Calculations on PbSn [Immm] with r2SCAN+rVV10 yield a modulus of rigidity (G) of 23.3 GPa and a Young's modulus of 60.6 GPa.
With DFT (r2SCAN), we obtain for Y2O3 [R-3c] a modulus of rigidity (G) of 67 GPa and a Young's modulus of 174 GPa. In the lab, Y2O3 (Ia-3) shows a shear modulus of 67 GPa and a Young's modulus of 174 GPa (ceramic).
With DFT (r2SCAN), we obtain for HfNb2Cu [P42/mmc] a modulus of rigidity (G) of 68 GPa and a Young's modulus of 179 GPa.
With DFT (r2SCAN), we obtain for Li2AcAlS4 [Ama2] a modulus of rigidity (G) of 29 GPa and a Young's modulus of 75 GPa.
With DFT (r2SCAN), we obtain for MgInGaTe2Se2 [C2] a modulus of rigidity (G) of 17 GPa and a Young's modulus of 42 GPa.
Calculations on HgSe [P-3m1] with r2SCAN+D4 yield a modulus of rigidity (G) of 10 GPa and a Young's modulus of 26 GPa. Experiment gives HgSe (F-43m) a shear modulus of 14.8 GPa (isotropic average of measured elastic constants).
Calculations on Ti4CN3 [Pm-3m] with DFT (r2SCAN) yield a modulus of rigidity (G) of 210 GPa and a Young's modulus of 507 GPa.
With DFT (r2SCAN), we obtain for TiNbO3N [P21] a modulus of rigidity (G) of 114 GPa and a Young's modulus of 294 GPa.
Calculations on Cs3YSb2 [Ibam] with DFT (r2SCAN) yield a modulus of rigidity (G) of 6 GPa and a Young's modulus of 15 GPa.
With r2SCAN+rVV10, we obtain for SiCH3 [P-3] a modulus of rigidity (G) of 16 GPa and a Young's modulus of 40 GPa.
With r2SCAN+rVV10, we obtain for Ca2Bi2Te5 [P-3m1] a modulus of rigidity (G) of 20 GPa and a Young's modulus of 51 GPa.
With DFT (r2SCAN), we obtain for Cu3Al4Si4 [Ibam] a modulus of rigidity (G) of 44 GPa and a Young's modulus of 116 GPa.
With DFT (r2SCAN), we obtain for PdSn [Pnma] a modulus of rigidity (G) of 40 GPa.
With DFT (r2SCAN), we obtain for HfTaZnGa4Si [Pmm2] a modulus of rigidity (G) of 97 GPa and a Young's modulus of 233 GPa.
Calculations on SrNd2B15H2 [I4/mmm] with DFT (r2SCAN) yield a modulus of rigidity (G) of 93 GPa and a Young's modulus of 225 GPa.
Calculations on CaV2O4 [Fddd] with r2SCAN+U yield a modulus of rigidity (G) of 31 GPa and a Young's modulus of 85 GPa.
With DFT (r2SCAN), we obtain for Hf2SiN4 [Fd-3m] a modulus of rigidity (G) of 158 GPa and a Young's modulus of 392 GPa.
Calculations on Ti10Ta5C12 [R3] with DFT (r2SCAN) yield a modulus of rigidity (G) of 184 GPa and a Young's modulus of 444 GPa.
Calculations on Y3InN2 [P63/mmc] with DFT (r2SCAN) yield a modulus of rigidity (G) of 71 GPa and a Young's modulus of 174 GPa.
Calculations on W4SiTe8 [F-43m] with r2SCAN+rVV10 yield a modulus of rigidity (G) of 49 GPa and a Young's modulus of 121 GPa.
With DFT (r2SCAN), we obtain for V4BP3 [P63/mmc] a modulus of rigidity (G) of 123 GPa and a Young's modulus of 304 GPa.
With DFT (r2SCAN), we obtain for SnTa2MoTeSe2S3 [P-1] a modulus of rigidity (G) of 41 GPa and a Young's modulus of 100 GPa.
With DFT (r2SCAN), we obtain for NbSiAs [P4/nmm] a modulus of rigidity (G) of 103 GPa and a Young's modulus of 255 GPa.
With DFT (r2SCAN), we obtain for Ba3SrGa4Al2O12Te [Cm] a modulus of rigidity (G) of 32 GPa and a Young's modulus of 85 GPa.
With r2SCAN+rVV10, we obtain for Bi2Ta3Te5 [I-43m] a modulus of rigidity (G) of 69 GPa and a Young's modulus of 169 GPa.
With DFT (r2SCAN), we obtain for Sc3AlN [Pm-3m] a modulus of rigidity (G) of 94 GPa and a Young's modulus of 222 GPa. In experiments on Sc3AlN (Pm-3m), the Young's modulus is 249 GPa (cubic).
With DFT (r2SCAN), we obtain for PtS [P42/m] a modulus of rigidity (G) of 56 GPa and a Young's modulus of 150 GPa.
Calculations on LiPd2Be15 [R-3m] with DFT (r2SCAN) yield a modulus of rigidity (G) of 117 GPa and a Young's modulus of 268 GPa.
Calculations on LiScSi [Pnma] with DFT (r2SCAN) yield a modulus of rigidity (G) of 49 GPa and a Young's modulus of 118 GPa.
Calculations on HgCd2ZnSb4 [Pc] with DFT (r2SCAN) yield a modulus of rigidity (G) of 23 GPa and a Young's modulus of 58 GPa.
Calculations on TiTe3 [P21/m] with r2SCAN+rVV10 yield a modulus of rigidity (G) of 16 GPa and a Young's modulus of 43 GPa.
With r2SCAN+U, we obtain for Mn2PtO6 [P21212] a modulus of rigidity (G) of 123 GPa and a Young's modulus of 314 GPa.